DFT results

LaTaN2F2 (Cmc2_1) by DFT (PBE) -> longest distance from La to its first shell of neighbours 2.693 Å
GeSi3C (R3m), +3.6% biaxial strain in the (0001) plane by rSCAN -> density of states within about 0.2 eV of the Fermi level 0.051 states/eV per atom
rutile-type CaBr2 by AM05 (remark: without LO-TO splitting) -> highest zone-center phonon 202 cm⁻¹
NbTi3Si2Ge2 (Pmm2) by DFT (PBE) -> computed band gap 0.00 eV
ScBiSe2Te, 2D form by DFT (PBEsol) -> computed band gap 0.73 eV
MnFe (P4/mmm), -4.5% (100) biaxial strain, out-of-plane dimension fixed by DFT (LDA) (remark: doubtful) -> lowest optical phonon at the zone centre (negative if imaginary) 213.2 cm⁻¹
SnPb2S3 (I4/mmm), ε_[001] = +1.5%, uniaxial by SCAN -> volume 26.0 Å³ per atom
Au2AgSn (P-6m2), (0001) biaxial strain, ε = +2% by DFT (PBE) -> density of states within about 0.2 eV of the Fermi level 0.442 states/eV per atom
Pt3NiSi4 (Pmc2_1) by SevenNet-l3i5 (machine-learned potential) -> volume 14.6 Å³ per atom
wurtzite CdTe (P6_3mc) by DFT (r2SCAN) -> shear modulus (Hill average) 13.73 GPa, Young's modulus (Hill average) 36.98 GPa, elastic constant C11 59.11 GPa, elastic constant C12 32.48 GPa, elastic constant C13 26.86 GPa; vs measured: CdTe (F-43m): shear modulus = 14.2 GPa; CdTe (zincblende, F-43m): Young's modulus = 37 GPa
B19 Mg0.5Cd0.5 by PET-OMat-S (machine-learned potential) -> volume 21.6 Å³ per atom; vs measured: volume = 21.31 Å³/atom (diffraction)
ordered Cd0.5Zn0.5Se (P6_3mc), (0001) biaxial strain, ε = -1.5% by Stillinger-Weber (force field) -> volume 24.6 Å³ per atom
MgSr2TeO6 (P4/mmm), P4/mmm order with 33% unlike pairs by DFT (PBEsol) -> computed band gap 0.00 eV
rhombohedral BaTiO3 (R3m), +2% uniaxial strain along [0001] by GW (G0W0@LDA) -> computed smallest direct gap 5.010 eV; vs measured: unstrained BaTiO3 (tetragonal, P4mm): smallest direct gap = 3.13 eV (single crystal, 298 K, from k^2 extrapolation, optical absorption edge)
rock-salt GeS (Fm-3m) by DFT (LDA) -> energy relative to the Cmcm structure -8.99 meV/atom
bronze-phase TiO2 by Buckingham (force field) -> volume 11.9 Å³ per atom; vs measured: TiO2 (P42/mnm): volume = 10.39 Å³/atom (300 K, diffraction)
TaNb3As2N2 (Pmm2) by DFT (LDA) -> volume 13.7 Å³ per atom
Ni6MoSi6 (P6/mmm), (0001) biaxial strain, ε = +2.4% by DFT (r2SCAN) -> energy relative to the unstrained cell 15.64 meV/atom, mean in-plane stress, positive in tension 8.685 GPa
ordered Ga0.625Al0.375N (Cm) by RPBE -> hole mass (harmonic mean over directions) 0.539 m_e
4H-Ge, (0001) biaxial strain, ε = +1% by Tersoff (force field) (remark: without LO-TO splitting) -> highest zone-center phonon 327 cm⁻¹; vs measured: unstrained Ge (diamond type, Fd-3m): highest zone-centre phonon = 301 cm⁻¹ (Raman scattering)
MgZn3SSe3 (Pm), (001) biaxial strain, ε = -2% by PBE0@PBE -> computed smallest direct gap 3.369 eV
MnTe (P6_3/mmc), at 1 gigapascals by DFT (PBEsol) -> change in volume -2.454 %
AlSc2N3 (Immm) by PET-OMat-S (machine-learned potential) -> volume 10.6 Å³ per atom
Al3GaTe4 (I422) by DFT (PBEsol) -> lattice constant a 7.986 Å, lattice constant c 6.577 Å, density 5.235 g/cm³, mean distance to the nearest neighbour 2.805 Å, shortest distance from Al to its first shell of neighbours 2.644 Å, longest distance from Al to its first shell of neighbours 3.353 Å
SrAl2ZrO6 (Imm2), +0.8% biaxial strain in the (001) plane by rigid-ion Morse (force field) -> energy relative to the unstrained cell 1.331 meV/atom, mean in-plane stress, positive in tension 2.498 GPa
TaMoN (P4/nmm), (110) biaxial strain, ε = -0.75% by DFT (LDA) -> density of states within about 0.2 eV of the Fermi level 0.258 states/eV per atom
Hf2TiN3 (C2/c) by DFT (r2SCAN) (remark: doubtful: it includes the strain energy of another functional's geometry) -> energy relative to the Immm order -0.337 meV/atom
cubic PbHfO3, relaxed from Pm-3m by PW91 -> computed band gap 2.40 eV; vs measured: PbHfO3 (perovskite, Pbam): band gap = 3.4 eV (optical measurement)
ordered Sn0.5Ge0.5O2 (Pnc2) by DFT (PBEsol) (remark: without LO-TO splitting) -> highest zone-center phonon 746 cm⁻¹
Sn2ZrTiO6 (Amm2) by DFT (r2SCAN) -> computed band gap 2.23 eV
MgCdZn4O6 (P3m1), ε_[1-100] = +0.5%, uniaxial by MACE-MPA-0 (machine-learned potential) -> energy relative to the unstrained cell 0.102 meV/atom, uniaxial stress, positive in tension 0.497 GPa
ZnNiFe4O8 (R3m) by DFT (PBEsol) (remark: doubtful: a reported test of magnetic order or of stability may not show what is said of it) -> magnetic moment 0.43 μB per atom; vs measured: Zn0.5Ni0.5Fe2O4 (alloy, spinel, Fd-3m): saturation moment per atom = 0.714 μB (low temperature)